DFT results

With PET-OMat-S (machine-learned potential), we obtain for YPt4Ag [F-43m] a polycrystalline longitudinal elastic wave velocity vl of 4.066 km/s, a polycrystalline shear wave velocity of 2.082 km/s and a Debye temperature from elastic constants of 264.5 K.
Calculations on AlNiIrFe [Pmmm] with MS-B86bl yield a ΔEf of -0.45 eV atom⁻¹.
With PET-OMat-S (machine-learned potential), we obtain for ZnGa2Ni6 [C2/m] a volume per atom of 11.8 Å3/atom.
Calculations on Ta8Ge [I4/mmm] with DFT-HSE06 yield a ΔEf of -0.11 eV atom⁻¹.
Calculations on Ti2CN [C2/m] with DFT-r2SCAN yield a computed energy band gap of 0.00 eV.
Calculations on Cu2UP2 [P-3m1] with SevenNet-l3i5 (machine-learned potential) yield a volume per atom of 16.6 Å3/atom.
Calculations on V2Ca3O7 [I4/mmm] with vdW-DF-cx (remark: doubtful: it includes the strain energy of another functional's geometry) yield a ΔEf of -3.11 eV atom⁻¹.
With r²SCAN+D3(BJ), we obtain for C4H5N3O5 [P-1] (remark: doubtful) a mh* (harmonic average over directions) of 3.467 m_0.
With HSEsol, we obtain for In2Pu [Cmmm] (+1.5% (100) biaxial strain) (remark: not the ground state) a density of states within about 0.4 eV of the Fermi energy of 0.433 states/eV per atom.
With DFT-PBEsol, we obtain for AgNb3Ta2 [Cmmm] a lowest zone-center optical phonon frequency (negative if imaginary) of 85.48 cm-1.
With DFT-r2SCAN, we obtain for TaCs2Br6 [Fm-3m] a ΔEf of -1.66 eV atom⁻¹.
Calculations on Pb2NiBa [Cmcm] (uniaxial strain ∥ [100]: +1%) with DFT-r2SCAN yield a volume per atom of 28.5 Å3/atom.
With LAK, we obtain for BiNbO4 [Cmc21] a mh* (harmonic average over directions) of 1.517 m_0.
Calculations on PbCd2SSe2 [Imm2] with DFT-PBEsol yield a volume per atom of 30.2 Å3/atom.
Calculations on CuZn7 [Fm-3m] with BEEF-vdW yield a density of states within about 0.2 eV of the Fermi energy of 0.330 states/eV per atom.
Calculations on Co3Fe [I4/mmm] with DFT-PBEsol yield a ΔEf of 0.03 eV atom⁻¹.
Calculations on AlNiTi [P6_3/mmc] with DFT-HSE06 yield a density of states within about 0.2 eV of the Fermi energy of 0.455 states/eV per atom.
Calculations on Al2In4N3Sb3 [P3m1] (pressurized to 0.5 GPa) with r²SCAN+rVV10 yield a volume per atom of 20.3 Å3/atom.
Calculations on InLaSr2Te4 [P2/m] with DFT-r2SCAN (remark: doubtful: the gap is so narrow that the bands may be inverted) yield a mh* (harmonic average over directions) of 0.442 m_0.
Calculations on ReUB3 [P6_3/mmc] (+1.2% (0001) biaxial strain) with DFT-PBEsol yield a density of states within about 0.2 eV of the Fermi energy of 0.742 states/eV per atom, an energy relative to the unstrained structure of 6.659 meV atom⁻¹ and an average of the two in-plane principal stresses (tension taken as positive) of 7.595 GPa.
Calculations on Cu2Pt3 [R-3m] with EAM (force field) yield a Voigt–Reuss–Hill shear modulus of 54.27 GPa, an isotropic Young's modulus in the Voigt–Reuss–Hill (VRH) scheme of 148.2 GPa, a c11 of 283.6 GPa, a c12 of 155.4 GPa, a c13 of 128.6 GPa and a c33 of 260.0 GPa.
In experiments on Cu2ZnSnS4 (I-4), the volume is 20.02 Å³/atom (293 K, diffraction). Calculations on Cu2ZnSnS4 [Aem2] with DFT-r2SCAN yield a volume per atom of 20.1 Å3/atom.
With DFT-PBEsol, we obtain for TaRbBr6 [R-3m] (remark: doubtful: two programs disagree under PBEsol) a CBM effective mass of 1.29 m_0.
Calculations on PbNi6Cr [P4/mmm] with MACE-MPA-0 (machine-learned potential) (remark: without LO-TO splitting) yield an ω_max(Γ) of 240 cm-1.
Calculations on C3H5AuClN [P21/m] with HSE06+D3 (remark: doubtful) yield a CBM effective mass of 2.21 m_0.
Calculations on V10Ru [C2/m] (+2% biaxial strain in the (001) plane, other dimensions held) with DFT-r2SCAN yield a mean nearest-neighbor separation of 2.543 Å, a shortest V–X distance (X in the first shell) of 2.490 Å and a longest V–X distance (X = first-shell neighbor) of 2.662 Å.
With DFT-r2SCAN, we obtain for CuMgBa [P4/nmm] a bulk modulus B0 of 15 GPa.
Calculations on Ni2Pb3O5 [Cmmm] with rev-vdW-DF2 yield a volume per atom of 14.5 Å3/atom.
Calculations on Ti2Ba3O7 [Imm2] with rigid-ion Morse (force field) (remark: doubtful) yield a volume per atom of 14.3 Å3/atom.
Calculations on Sr2PI [R-3m] (on the lattice of Sr2AsI) with DFT-PBEsol yield a bulk modulus B0 of 27 GPa.
As measured, Mn3Si (Fm-3m) has a formation enthalpy of -137 kJ/mol (298 K). With MACE-MPA-0 (machine-learned potential), we obtain for Mn3Si [Pm-3n] a ΔEf of -0.31 eV atom⁻¹.
With DFT-r2SCAN, we obtain for NiCo7Pt2 [P3m1] (pressurized to 20 GPa) a density of states within about 0.2 eV of the Fermi energy of 0.612 states/eV per atom, a spin polarisation of the electronic states near the Fermi level of -57.48 % and a highest spin moment of any atom of 1.884 μ_B.